DFT results

Task: estimate the Tersoff (force field) result for 4H-germanium ((101̄0) biaxial strain, ε = +1.5%).
Answer: atomic volume 23.2 Å³ per atom
Experimentally, unstrained Ge (Fd-3m) has a volume of 22.63 Å³/atom (298 K, diffraction).

Task: estimate the GFN1-xTB (tight binding) result for ordered Sn₀.₂₅Ge₀.₇₅ (space group I4̄2d, no. 122).
Answer: atomic volume 26.0 Å³ per atom